DFT results

| Compound | Symmetry | Case | Method | Result | observed |
|---|---|---|---|---|---|
| SnHgLi2Se4(100) surface | Pc | - | r²SCAN+rVV10 | surface energy 0.44 J/m2 | - |
| scheelite-type VLuO4 | I41/a | - | DFT-r2SCAN | volume 11.4 Å³/atom | VLuO4 (I41/amd): volume 12.80 Å³/atom (298 K, diffraction) |
| Ge2Te3 | C2/m | - | DFT-HSE06 | theoretical band gap 1.26 eV | - |
| GdNi2 | Fd-3m | (311) surface | DFT-r2SCAN | surface energy 1.54 J/m2 | - |
| UNa2Te2O10 | C2/m | - | DFT-HSE06 | theoretical band gap 3.97 eV | - |
| BiGaTeO6 | P-31c | - | DFT-r2SCAN | density 7.21 g/cm³; cohesive energy 4.20 eV/atom | - |
| YPd2Sn | Fm-3m | (110) surface | DFT-PBEsol | surface energy 1.12 J/m2 | - |
| NaHgAsO4 | Cmcm | (100) surface | DFT-r2SCAN | ionization energy 6.41 eV | - |